Simulation summary

compound, symmetry, case, theory, remark, highest-frequency Γ mode without LO–TO splitting [cm^-1], lab value
orthorhombic SnSi4C5, Imm2, -, MACE-MPA-0 (machine-learned potential), without LO-TO splitting, 814, -
tetragonal In2Ag2CsAs3, P-4m2, -, SevenNet-0 (machine-learned potential), without LO-TO splitting, 166, -
trigonal lanthanum lutetium oxide (LaLuO3), P3m1, -, PBE, without LO-TO splitting, 511, -
orthorhombic GeSi2N4, Imma, "(001) biaxial strain, ε = -0.8%", GFN1-xTB (tight binding), without LO-TO splitting, 751, -
graphite (carbon), P63/mmc, "(0001) biaxial strain, ε = +2%", GFN1-xTB (tight binding), without LO-TO splitting, 1306, "unstrained C (P63/mmc): highest zone-centre phonon = 1338 cm⁻¹ (polycrystal, UV Raman)"
tetragonal GaInTl2Se4, I-42m, "uniaxially strained by +4.5% along [001], zero transverse strain", PBE, without LO-TO splitting, 226, -
Sn2Pb3SeTe4, Cm, -, PET-MAD-S 1.6 (machine-learned potential), without LO-TO splitting, 118, -
HfTiB2, P21/m, -, LDA, without LO-TO splitting, 740, -
orthorhombic Zn2CdMgO4, Pmm2, "(100) biaxial strain, ε = -1%", LDA, without LO-TO splitting, 579, -
rock-salt zirconium nitride, -, -, PBE, without LO-TO splitting, 477, -
monoclinic Sn2Cu3Ag3, Pm, -, MACE-MPA-0 (machine-learned potential), without LO-TO splitting, 158, -
HfPtSe4, P2/m, -, PET-MAD-S 1.6+D3(BJ) (machine-learned potential), without LO-TO splitting, 225, -
GaAlN2, R3m, +3% biaxial strain in the (0001) plane, LDA, without LO-TO splitting, 704, -
tetragonal InSc5N6, P4/mmm, -, PET-MAD-S 1.6 (machine-learned potential), without LO-TO splitting, 630, -
trigonal ZrHfS4, P-3m1, with the lattice vectors of HfTiS4, PBE+D3(BJ), without LO-TO splitting, 374, -
tetragonal RuFe, P4/mmm, -0.5% [100] uniaxial strain, SevenNet-l3i5 (machine-learned potential), without LO-TO splitting, 306, -